Crystal; Space group; Case; Functional; Remark; Result; lab value
chalcopyrite InAgS2; -; -; SCAN; -; calculated smallest direct gap 0.780 eV; band gap 1.87 eV (300 K)
Sn2ZnCoO6; R3; -; BEEF-vdW; -; net magnetic moment 0.30 μB/atom; -
CsNaCrCl6; P312; on the lattice of CsNaMoCl6; MVS; -; net magnetic moment 0.22 μB/atom; -
HgAlPSe; R3m; -; PET-OMat-S (machine-learned potential); without LO-TO splitting; highest zone-center phonon frequency 391 cm-1; -
Pb2SnPd6Ca3; Immm; -; DFT-PBEsol; -; "density 9.347 g/cm³; mean distance to the nearest neighbour 2.846 Å; lattice constant a 4.756 Å; lattice constant b 6.768 Å; lattice constant c 14.26 Å; mean distance from Sn to its 6 nearest neighbours 2.799 Å"; -
AuSrSb; P63/mmc; -; N12; without LO-TO splitting; highest zone-center phonon frequency 144 cm-1; -
Co6Ti4ScLu; I4/mmm; -; MS-PBEl; -; calculated band gap 0.00 eV; -
Ag3Pd; I4/mmm; -; DFT (r2SCAN); -; "resistivity from phonons at 300 K (in the basal plane) 1.813 μΩ cm; resistivity from phonons at 300 K (along c) 1.530 μΩ cm; electron-phonon coupling constant λ 0.088; electrons' mean free path at 300 K 63.68 nm"; -
TlLuS2; R-3m; -; DFT-PBEsol; without LO-TO splitting; highest zone-center phonon frequency 277 cm-1; -
Ag2SrS2; I4/mmm; at the lattice parameters of BaAg2S2; DFT-PBEsol; -; calculated smallest direct gap 0.457 eV; -
ordered AgAlS0.5Se1.5; C2; +3.6% strain along [100], no Poisson relaxation; DFT-PBEsol; doubtful; static dielectric constant 9.7; -
SrY3Zn2; P4/mmm; -; PET-OMAD-S (machine-learned potential); -; "shear modulus (Hill average) 22.06 GPa; Young's modulus (Hill average) 55.06 GPa; elastic constant C11 66.10 GPa; elastic constant C12 20.75 GPa; elastic constant C13 25.95 GPa; elastic constant C33 51.37 GPa"; -
AgBaSi; P63/mmc; -; BLYP; without LO-TO splitting; highest zone-center phonon frequency 222 cm-1; -
ZnCoI3Br; P1; -; r²SCAN+D3(BJ); -; lowest optical phonon at the zone centre (negative if imaginary) 43.39 cm⁻¹; -
ZrAg2; I4/mmm; -; PET-OMAD-S (machine-learned potential); -; volume 18.3 Å³/atom; -
IrTiAs; P-62m; -; PET-OMat-S (machine-learned potential); without LO-TO splitting; highest zone-center phonon frequency 276 cm-1; -
CoMnS2; P-4m2; -; r²SCAN+rVV10; -; "lattice constant a 3.565 Å; lattice constant c 5.033 Å; density 4.620 g/cm³; mean distance to the nearest neighbour 2.162 Å"; -
W2SiGe; P2/m; -; DFT-PBEsol; -; bulk modulus 216 GPa; -
AgAuNb; Cmme; -; DFT-PBEsol; -; "density of states within about 0.2 eV of the Fermi level 0.377 states/eV per atom; shear modulus (Hill average) 24.53 GPa; Young's modulus (Hill average) 70.01 GPa; Poisson's ratio (Hill average) 0.427; longitudinal speed of sound in a polycrystal 3.851 km/s; transverse speed of sound in a polycrystal 1.375 km/s"; -
ordered Cs0.5Rb0.5HS; Pm; (100) biaxial strain, ε = +0.75%; hybrid DFT (HSE06); "doubtful: the differences between the cells may be largely numerical noise or rounding; without LO-TO splitting"; highest zone-center phonon frequency 2684 cm-1; -
Ga2Ag2Sr; I4/mmm; -; DFT (r2SCAN); -; volume 21.9 Å³/atom; -
SrGe2Br3Cl3; Cm; -; rVV10; doubtful; mean electron effective mass 0.69 m_e; -
In2BaO2; I41/amd; -; hybrid DFT (HSE06); -; calculated band gap 0.00 eV; -
ordered Cd0.125Zn0.875S0.625Se0.375; P3m1; -; DFT (r2SCAN); -; static dielectric constant 9.0; -
C; Fd-3m; uniaxially strained by +1.2% along [111]; DFT (r2SCAN); -; "energy relative to the unstrained cell 3.030 meV/atom; uniaxial stress, positive in tension 14.16 GPa"; -
TaPO5; P4/nmm; at 10 GPa; DFT (r2SCAN); -; change in volume -5.496 %; -
Te; Cmmm; -; rev-vdW-DF2; -; calculated band gap 0.00 eV; Te (P3121): band gap 0.35 eV (300 K)
ordered W0.5Mo0.5Pt; Pmmm; -; revTPSS; -; formation energy -0.23 eV/atom; -
MgAs2P2; P21/c; -; DFT (r2SCAN); -; formation energy -0.32 eV/atom; -
SnAg2MgS4; I-42m; -; DFT-PBEsol; -; lowest optical phonon at the zone centre (negative if imaginary) 43.72 cm⁻¹; -
CdGePBi; I212121; -; PET-OMat-S+D3(BJ) (machine-learned potential); -; volume 27.7 Å³/atom; -
SnCdO3; R3c; -; BEEF-vdW; -; volume 13.1 Å³/atom; -